We ran PET-MAD-S 1.6 (machine-learned potential) on ordered Hg0.8Zn0.2Se (R3m) and found that its G_VRH is 15.09 GPa, its E_VRH is 40.99 GPa, its elastic constant C11 is 69.84 GPa, its elastic constant C12 is 36.95 GPa, its elastic constant C13 is 33.60 GPa and its elastic constant C33 is 86.95 GPa.
When In2BiSe4 (P4/nnc) is calculated with SevenNet-l3i5 (machine-learned potential), the G_VRH is 9.79 GPa, the E_VRH is 24.32 GPa, the elastic constant C11 is 29.09 GPa, the elastic constant C12 is 2.61 GPa, the elastic constant C13 is 8.13 GPa and the elastic constant C33 is 54.54 GPa.
We ran PET-OMAD-S (machine-learned potential) on KMgBi (P4/nmm) and found that its G_VRH is 12.49 GPa, its E_VRH is 30.99 GPa, its elastic constant C11 is 44.67 GPa, its elastic constant C12 is 9.36 GPa, its elastic constant C13 is 10.73 GPa and its elastic constant C33 is 30.54 GPa.
When antiperovskite Fe3GaC is calculated with DFT (r2SCAN) (remark: doubtful), the G_VRH is 80.12 GPa, the E_VRH is 208.9 GPa, the elastic constant C11 is 345.6 GPa, the elastic constant C12 is 93.36 GPa, the elastic constant C44 is 58.64 GPa and the ν (Hill average) is 0.304.
When ordered Na0.5Li0.5ScSe2 (P4/mmm) is calculated with PET-OMAD-S (machine-learned potential), the G_VRH is 37.73 GPa, the E_VRH is 93.90 GPa, the elastic constant C11 is 122.1 GPa, the elastic constant C12 is 21.47 GPa, the elastic constant C13 is 22.71 GPa and the elastic constant C33 is 182.3 GPa.
We ran MACE-MPA-0 (machine-learned potential) on ordered Hf0.5Ti0.5C (P4/mmm) and found that its G_VRH is 191.0 GPa, its E_VRH is 454.7 GPa, its elastic constant C11 is 498.3 GPa, its elastic constant C12 is 147.0 GPa, its elastic constant C13 is 94.39 GPa and its elastic constant C33 is 535.8 GPa.
We ran PET-OMat-S (machine-learned potential) on FeCoB2 (Pmn21) and found that its G_VRH is 139.8 GPa, its E_VRH is 358.7 GPa, its ν (Hill average) is 0.282, its isotropic aggregate VP is 8.003 km/s, its transverse elastic wave velocity in the polycrystal is 4.406 km/s and its ΘD (elastic) is 735.3 K.
When InGaN2 (P3m1) is calculated with DFT (LDA), the G_VRH is 73.97 GPa, the E_VRH is 193.3 GPa, the elastic constant C11 is 266.4 GPa, the elastic constant C12 is 115.1 GPa and the elastic constant C13 is 102.5 GPa.
We ran PET-OMat-S (machine-learned potential) on Ni3Cu3In2 (Pmm2) and found that its G_VRH is 44.53 GPa, its E_VRH is 120.4 GPa, its ν (Hill average) is 0.352, its isotropic aggregate VP is 4.624 km/s, its transverse elastic wave velocity in the polycrystal is 2.210 km/s and its ΘD (elastic) is 310.2 K.
When CdZnSSe (P3m1) is calculated with PET-OMat-S (machine-learned potential), the G_VRH is 20.77 GPa, the E_VRH is 55.02 GPa, the elastic constant C11 is 76.34 GPa, the elastic constant C12 is 38.99 GPa, the elastic constant C13 is 34.67 GPa and the elastic constant C33 is 104.6 GPa.
When TaAs (I41md) (keeping the TaP lattice) is calculated with DFT-PBEsol, the G_VRH is 121.6 GPa, the E_VRH is 319.8 GPa, the elastic constant C11 is 440.0 GPa, the elastic constant C12 is 266.7 GPa, the elastic constant C13 is 219.5 GPa and the elastic constant C33 is 346.4 GPa.
When In2Ga3AlP6 (Cm) is calculated with GFN1-xTB (tight binding), the G_VRH is 34.70 GPa, the E_VRH is 89.57 GPa, the ν (Hill average) is 0.291, the HV (empirical estimate) is 5.239 GPa, the isotropic aggregate VP is 5.507 km/s and the transverse elastic wave velocity in the polycrystal is 2.991 km/s.
We ran DFT-PBEsol on tetragonal MgF2 and found that its G_VRH is 50.64 GPa, its E_VRH is 129.6 GPa, its elastic constant C11 is 132.9 GPa, its elastic constant C12 is 88.55 GPa and its elastic constant C13 is 62.06 GPa. When it is measured, the shear modulus is 53.9 GPa, the Young's modulus is 138 GPa (298 K), the C11 is 140.8 GPa (single crystal, 300 K), the C12 is 87 GPa (tetragonal, single crystal, 298 K) and the C13 is 64.17 GPa (single crystal, 300 K).
When Ru2NiCo (R-3m) is calculated with PET-OMat-S (machine-learned potential), the G_VRH is 126.6 GPa, the E_VRH is 319.6 GPa, the elastic constant C11 is 419.8 GPa, the elastic constant C12 is 153.4 GPa, the elastic constant C13 is 108.5 GPa and the elastic constant C33 is 435.3 GPa.
When ordered Hg0.5Zn0.5Se (P3m1) is calculated with PET-OMAD-S (machine-learned potential), the G_VRH is 19.08 GPa, the E_VRH is 51.30 GPa, the elastic constant C11 is 77.39 GPa, the elastic constant C12 is 43.49 GPa, the elastic constant C13 is 38.65 GPa and the elastic constant C33 is 100.9 GPa.
When Sn (Pm-3m) is calculated with SevenNet-l3i5 (machine-learned potential), the G_VRH is 10.68 GPa, the E_VRH is 29.36 GPa, the elastic constant C11 is 85.37 GPa, the elastic constant C12 is 15.97 GPa, the elastic constant C44 is 3.46 GPa and the ν (Hill average) is 0.375. In the lab, Sn (I41/amd) shows a Poisson's ratio of 0.36. In the lab, Sn (tetragonal (white tin), I41/amd) shows a Young's modulus of 53 GPa. In the lab, Sn (β, I41/amd) shows a shear modulus of 18 GPa.
We ran MACE-MPA-0+D3(BJ) (machine-learned potential) on ordered Sc0.6In0.4N (R-3m) and found that its G_VRH is 118.0 GPa, its E_VRH is 293.9 GPa, its elastic constant C11 is 391.3 GPa, its elastic constant C12 is 126.2 GPa, its elastic constant C13 is 94.28 GPa and its elastic constant C33 is 326.4 GPa.
When NbFeCo3Cu3 (P-4m2) is calculated with MACE-MPA-0 (machine-learned potential), the G_VRH is 67.95 GPa, the E_VRH is 180.5 GPa, the elastic constant C11 is 224.4 GPa, the elastic constant C12 is 159.2 GPa, the elastic constant C13 is 144.9 GPa and the elastic constant C33 is 228.7 GPa.
When In2GaNSb2 (P3m1) is calculated with PET-MAD-S 1.6 (machine-learned potential), the G_VRH is 21.78 GPa, the E_VRH is 57.98 GPa, the elastic constant C11 is 82.00 GPa, the elastic constant C12 is 41.43 GPa, the elastic constant C13 is 39.86 GPa and the elastic constant C33 is 112.0 GPa.
We ran DFT-PBE on Hg6SSe4Te (P3m1) (keeping the Cd6SSe4Te lattice) (remark: doubtful) and found that its G_VRH is 10.88 GPa, its E_VRH is 30.33 GPa, its elastic constant C11 is 61.68 GPa, its elastic constant C12 is 45.61 GPa, its elastic constant C13 is 34.33 GPa and its elastic constant C33 is 76.93 GPa.
We ran DFT (LDA) on GaN (P-6m2) (remark: doubtful: it relaxed to a cell whose proportions differ from the given one's by over 8%) and found that its G_VRH is 45.64 GPa, its E_VRH is 121.2 GPa, its elastic constant C11 is 439.6 GPa, its elastic constant C12 is 310.0 GPa and its elastic constant C13 is 41.07 GPa. When GaN (hexagonal, P63mc) is measured, the shear modulus is 121 GPa (Voigt average of measured single-crystal stiffnesses). When GaN (wurtzite, P63mc) is measured, the Young's modulus is 287 GPa.
We ran PBE+D3 on cubic Mg2Sn and found that its G_VRH is 24.22 GPa, its E_VRH is 61.11 GPa, its elastic constant C11 is 69.84 GPa, its elastic constant C12 is 29.16 GPa, its elastic constant C44 is 27.21 GPa and its ν (Hill average) is 0.262. Measurements on it find a shear modulus of 34.2 GPa (single crystal, isotropic average of measured single-crystal elastic constants), a C11 of 82.4 GPa (sound velocities), a C12 of 20.8 GPa (300 K) and a C44 of 36.6 GPa.
We ran DFT (r2SCAN) on cadmoselite (CdSe) and found that its G_VRH is 14.79 GPa, its E_VRH is 40.53 GPa, its elastic constant C11 is 72.86 GPa, its elastic constant C12 is 44.90 GPa and its elastic constant C13 is 38.03 GPa. When it is measured, the shear modulus is 15.3 GPa, the Young's modulus is 42 GPa, the C11 is 74.9 GPa (single crystal, 298 K), the C12 is 45.2 GPa (hexagonal, point group 6mm, single crystal) and the C13 is 39.3 GPa (hexagonal, point group 6mm, single crystal).
We ran DFT-PBE on MoSi2-type FeAl2 (I4/mmm) and found that its G_VRH is 112.1 GPa, its E_VRH is 268.2 GPa, its elastic constant C11 is 261.1 GPa, its elastic constant C12 is 86.86 GPa, its elastic constant C13 is 105.2 GPa and its elastic constant C33 is 212.9 GPa.
We ran DFT-PBEsol on ordered Sn0.5Ge0.5S (P4/mmm) (remark: doubtful) and found that its G_VRH is 38.67 GPa, its E_VRH is 96.75 GPa, its elastic constant C11 is 112.0 GPa, its elastic constant C12 is 66.87 GPa, its elastic constant C13 is 13.67 GPa and its elastic constant C33 is 170.6 GPa.
When tetragonal NaTaO3 (P4/mbm) is calculated with PET-OMAD-S+D3(BJ) (machine-learned potential), the G_VRH is 112.5 GPa, the E_VRH is 269.6 GPa, the elastic constant C11 is 235.4 GPa, the elastic constant C12 is 83.59 GPa, the elastic constant C13 is 64.34 GPa and the elastic constant C33 is 498.6 GPa.
We ran rVV10 on HfPdS4 (P2/m) and found that its G_VRH is 21.40 GPa, its E_VRH is 54.67 GPa and its ν (Hill average) is 0.277.
When MnO2 (Fd-3m) is calculated with CHGNet 0.3.0 (machine-learned potential) (remark: not the ground state), the G_VRH is 38.79 GPa, the E_VRH is 97.22 GPa, the elastic constant C11 is 101.1 GPa, the elastic constant C12 is 47.96 GPa, the elastic constant C44 is 49.96 GPa and the ν (Hill average) is 0.253.
When YSc2N3 (P-3m1) is calculated with revPBE, the G_VRH is 132.3 GPa, the E_VRH is 315.9 GPa, the elastic constant C11 is 353.8 GPa, the elastic constant C12 is 87.88 GPa, the elastic constant C13 is 73.75 GPa and the elastic constant C33 is 369.9 GPa.
When 6H-ZnS (P63mc configuration 1 prior to optimization) is calculated with Stillinger-Weber (force field), the G_VRH is 22.22 GPa, the E_VRH is 60.99 GPa, the elastic constant C11 is 111.0 GPa, the elastic constant C12 is 65.17 GPa, the elastic constant C13 is 63.28 GPa and the elastic constant C33 is 111.5 GPa. As measured, ZnS (zinc blende, F-43m) has a Young's modulus of 74.5 GPa. As measured, ZnS (β, F-43m) has a shear modulus of 31.8 GPa (polycrystal).
We ran SevenNet-0 (machine-learned potential) on ScYAl2O6 (R3) and found that its G_VRH is 92.80 GPa, its E_VRH is 236.1 GPa, its elastic constant C11 is 349.6 GPa, its elastic constant C12 is 155.1 GPa, its elastic constant C13 is 94.14 GPa and its elastic constant C33 is 226.3 GPa.
When ordered ZnS0.5Se0.5 (R3m) is calculated with PBE+D3(BJ), the G_VRH is 29.81 GPa, the E_VRH is 78.19 GPa, the elastic constant C11 is 116.7 GPa, the elastic constant C12 is 48.73 GPa and the elastic constant C13 is 41.39 GPa.